First-principles data

## K2Cu2CrTe4 (C2/m)
DFT-r2SCAN results
V/N: 27.3 Å³ per atom

## hexagonal ZnS (P63mc), ε_[1-100] = +1.5%, uniaxial
Stillinger-Weber (force field) results
V/N: 19.8 Å³ per atom
experiment: unstrained ZnS (16-layer polytype, P63mc): volume 19.78 Å³/atom (diffraction)

## Ga2STe2 (Imm2), +1.5% biaxial strain in the (100) plane
DFT-PBEsol results
V/N: 28.7 Å³ per atom

## trigonal Cd3Mg3S2Se4 (P3m1), ε_[11-20] = -3%, uniaxial
PET-OMAD-S (machine-learned potential) results
V/N: 25.7 Å³ per atom

## Sr2Ga2Bi (Cmmm), +2% biaxial strain in the (001) plane
HSEsol+SOC results
V/N: 29.3 Å³ per atom

## monoclinic YbHOSe (P21/m)
DFT-PBEsol results
V/N: 15.4 Å³ per atom

## trigonal RbCrVCl6 (P-31c)
DFT-r2SCAN results
V/N: 28.1 Å³ per atom

## tetragonal Ta2VMo5 (I4/mmm)
MS-PBEl results
V/N: 15.8 Å³ per atom